* tetragonal Mg4IrCu (I422, tetragonal), P = 5 GPa: DFT-HSE06 theoretical VBM–CBM gap 0.0 eV
* Zr2Fe2Al (Immm), +3% uniaxial strain along [100], other dimensions held: HSE12 theoretical VBM–CBM gap 0.0 eV
* delta-Al3Ni2 (P-3m1), +1.5% shear strain between [0001] and [11-20]: DFT-HSE06 theoretical VBM–CBM gap 0.0 eV
* monoclinic BaPtO3 (C2/m, monoclinic): DFT-HSE06 theoretical VBM–CBM gap 3.5 eV
* Co6ZnGaPb4 (P6/mmm): DFT-r2SCAN (remark: doubtful: the cell isn't fully relaxed) theoretical VBM–CBM gap 0.0 eV
* orthorhombic HfPdSi (Pnma, orthorhombic): HSE12 theoretical VBM–CBM gap 0.0 eV
* HfZrO4 (Pc), +0.5% biaxial strain in the (001) plane: DSH+SOC theoretical VBM–CBM gap 6.6 eV
* cubic ScRuCoIn (F-43m, cubic): rev-vdW-DF2+SOC theoretical VBM–CBM gap 0.0 eV
* triclinic MnGa2SO3 (P1, triclinic): DFT-HSE06 (remark: not the ground state) theoretical VBM–CBM gap 2.7 eV
* monoclinic KNa2POS3 (Cm, monoclinic), +1.5% equibiaxial strain in (001): DFT-HSE06 theoretical VBM–CBM gap 4.3 eV
* RbScSe2 (P-3m1): DD-RSH-CAM theoretical VBM–CBM gap 2.9 eV
* tetragonal WO3 (P4/ncc, tetragonal), -1% equibiaxial strain in (001): HISS theoretical VBM–CBM gap 3.0 eV [expt.: unstrained WO3 (phase not stated): band gap = 2.8 eV (orthorhombic)]
* rhombohedral Hf2GaC (R-3m, rhombohedral): HISS theoretical VBM–CBM gap 0.0 eV
* hexagonal LiO (P-6m2, hexagonal): GLLB-SC theoretical VBM–CBM gap 3.6 eV [expt.: LiO (P63/mmc): optical gap = 3.0 eV (powder, 295 K, UV/Vis diffuse reflectance)]
* wurtzite InP, uniaxial strain ε = +0.75% along [1-100]: DFT-HSE06 theoretical VBM–CBM gap 1.4 eV [expt.: InP (P63mc): band gap = 1.42 eV (nanostructure, 300 K, photoluminescence)]
* tetragonal TiZrSb (I4/mmm, tetragonal): DFT-HSE06 theoretical VBM–CBM gap 0.0 eV
* trigonal NiRe2O8 (P-3m1, trigonal), +2% equibiaxial strain in (0001): RS-DDH theoretical VBM–CBM gap 5.7 eV
* orthorhombic S (C2221, orthorhombic), +1.5% biaxial strain parallel to (001), zero out-of-plane strain: GLLB-SC theoretical VBM–CBM gap 3.2 eV [expt.: unstrained S (native sulfur, Fddd): band gap = 2.6 eV (approximate)]
* FrPb2F5 (I4/mmm): DFT-HSE06 theoretical VBM–CBM gap 4.9 eV
* rhombohedral BSe (R-3m, rhombohedral): HSE06+D3(BJ) theoretical VBM–CBM gap 2.5 eV
* tetragonal Ti3RhMnCo (I4/mmm, tetragonal): DFT-HSE06 theoretical VBM–CBM gap 0.0 eV
* tetragonal Sc2Zr2Ag (I4/mmm, tetragonal): BEEF-vdW theoretical VBM–CBM gap 0.0 eV
* cubic LiScAuTl (F-43m, cubic): DFT-r2SCAN theoretical VBM–CBM gap 0.2 eV
* rhombohedral Al3B2P3As2 (R3m, rhombohedral), -0.75% equibiaxial strain in (0001): HSEsol theoretical VBM–CBM gap 0.8 eV